First-principles data

Crystal  Space group  System  Method  Remark  Result  measured
SiSn  P3m1  Bi substituting for Sn (next to 3 Si and 1 Sn), 1 in 12  optB88-vdW  -  mean density of states in a window of roughly ±0.4 eV centred on E$_F$ 0.210 states/eV per atom  -
In2AlGa3N6  Cm  -  GGA-PBE  -  hole conductivity effective mass (directional harmonic mean) 0.354 mₑ; mixing energy relative to InGa$_2$N$_3$ and InAl$_2$N$_3$ in the Cm structure 0.121 meV/atom  -
(11-20) trigonal CaCd$_2$As$_2$ surface  P-3m1  4.4 Å thin film  GGA-PBEsol  -  nearest-neighbor distance averaged over all atoms 2.703 Å; separation of the film's two opposite outermost atomic planes 2.529 Å; minimum nearest-neighbour distance 2.646 Å  -
trigonal PdNiAl$_3$  P3m1  -  GGA-PBE  doubtful: it includes the strain energy of another functional's geometry  formation energy -0.63 eV per atom  -
trigonal Mg$_2$ZnO$_3$  P-3m1  F dopant on an O site (F$_\text{O}$) (next to 3 Mg and 3 Zn), biaxially strained by +3% in the (0001) plane ({111} in cubic notation), substituted fraction 1/12  GGA-PBE  doubtful: it includes the strain energy of another functional's geometry  energy of substitution 0.99 eV  -
(001) rutile vanadium dioxide surface  -  5.7 Å thin film  GGA-PBEsol  doubtful: it includes the strain energy of another functional's geometry  surface energy σ 1.25 J/m2  -
monoclinic ordered CdAs$_{0.5}$P$_{1.5}$  C2  In dopant on a Cd site (In$_\text{Cd}$), substituted fraction x = 1/8  GGA-PBEsol  -  calculated largest energy gap near the Fermi level 0.330 eV; calculated energy of the lowest unoccupied state relative to the highest occupied state 0.000 eV  -
rhombohedral CdGe$_3$S$_4$  R3m  -  GGA-PBEsol  doubtful  mean density of states in a window of roughly ±0.4 eV centred on E$_F$ 0.059 states/eV per atom  -
TaWS3Te  P3m1  neutral W-on-S antisite (site 2 of 3), 24-atom cell  rev-vdW-DF2  -  mean density of states in a window of roughly ±0.4 eV centred on E$_F$ 0.411 states/eV per atom  -
monoclinic ZrTaVSi$_6$  P2  -  MACE-MPA-0 (machine-learned potential)  -  formation energy -0.45 eV per atom  -
(11-20) trigonal TiNbC surface  P3m1  7.6 Å thin film  PET-OMAD-S (machine-learned potential)  -  surface energy σ 2.97 J/m2  -
(110) chalcopyrite copper indium diselenide surface  I-42d  4.1 Å thin film  GGA-PBEsol  -  electron affinity (EA) 4.02 eV  CuInSe2 (I-42d): electron affinity = 4.58 eV
monoclinic SnPtS$_4$  C2/m  -  PET-OMat-S+D3(BJ) (machine-learned potential)  -  compression modulus 44 GPa  -
GeBi2Te4  -  sheet  GGA-PBE  -  electron affinity (EA) 4.24 eV  -
trigonal VAsBr  P3m1  sheet, 2-layer slab  PBE+D3(BJ)  doubtful  work function φ 3.79 eV  -
Sb2SeTe2  P1  neutral Se vacancy (site 2 of 3), 30-atom cell, from the pure elements  PBE+D3  doubtful: it includes the strain energy of another functional's geometry  defect formation enthalpy ΔH$_f$ 1.42 eV  -
gallium germanium telluride  -  sheet  HSE03  -  calculated largest energy gap near the Fermi level 1.522 eV; calculated energy of the lowest unoccupied state relative to the highest occupied state 1.522 eV  -
WMo3Se4Te4  Pm  As substituting for Te (site 4 of 4), 12.5% As  rev-vdW-DF2  -  lattice constant a 5.899 Å; lattice parameter b 3.406 Å; lattice constant c 13.49 Å; average distance from the dopant site to its 3 nearest neighbors 2.573 Å; change in average atomic volume -1.778 %  -
orthorhombic Ni$_3$AgCu$_2$Sn$_2$  Cmmm  neutral antisite Sn on the Cu sublattice (Sn$_\text{Cu}$) (next to 8 Ni and 4 Sn), 32-atom host supercell  GGA-PBE  -  mean density of states in a window of roughly ±0.4 eV centred on E$_F$ 0.495 states/eV per atom  -
trigonal Sn$_2$GeSe$_6$  P-3m1  -  rev-vdW-DF2  doubtful: the average over energy may be far from the value at the Fermi level itself, and can even change the other way  mean density of states in a window of roughly ±0.4 eV centred on E$_F$ 0.322 states/eV per atom  -
CoCuAl3  P3m1  (11-20) surface, 8.1 Å film  GGA-PBEsol  -  surface energy σ 1.78 J/m2  -
(100) monoclinic molybdenum diarsenide surface  C2/m  3.9 Å thin film  GGA-PBEsol  -  mean density of states in a window of roughly ±0.2 eV centred on E$_F$ 0.679 states/eV per atom  -
Mo3Ir  Pm-3n  Ni substituting for Ir, 1 in 8  rSCAN  doubtful: it includes the strain energy of another functional's geometry  energy of substitution 0.57 eV  -
(100) monoclinic MnFe$_6$ surface  C2/m  4.4 Å thin film  SevenNet-0 (machine-learned potential)  -  surface energy σ 1.87 J/m2  -
(001) C49 hafnium disilicide surface  Cmcm  9.1 Å thin film  GGA-PBE  -  surface energy σ 1.50 J/m2  -
monoclinic Mo$_3$IrO$_8$  P2/m  -  GGA-PBEsol  -  cell volume per atom 11.1 Å3/atom  -
(11-20) trigonal ordered Ta$_{0.5}$Nb$_{1.5}$Mo surface  P-3m1  9.1 Å thin film  GGA-PBE  -  work function φ 4.57 eV  -
alpha-titanium  -  substitutional Sc (Sc$_\text{Ti}$), substituted fraction x = 1/36  MACE-MPA-0 (machine-learned potential)  -  energy of substitution 0.23 eV  -
trigonal Cd$_3$S$_2$Se  P3m1  Cl dopant on a S site (Cl$_\text{S}$) (site 2 of 2), substituted fraction x = 1/8  r²SCAN  -  lattice constant a 4.253 Å; lattice constant c 10.40 Å; average distance from the dopant site to its 4 nearest neighbors 2.784 Å; change in average atomic volume 2.453 %  -
WMoSi4  Cmmm  (100) surface, 6.7 Å film  LDA  -  surface energy σ 2.56 J/m2  -
thortveitite-type indium germanate  -  -  GGA-PBE  -  cell volume per atom 13.5 Å3/atom  volume = 12.54 Å³/atom (diffraction)
(010) orthorhombic FePdNi surface  Imm2  3.5 Å thin film  BLYP  -  work function φ 4.07 eV  -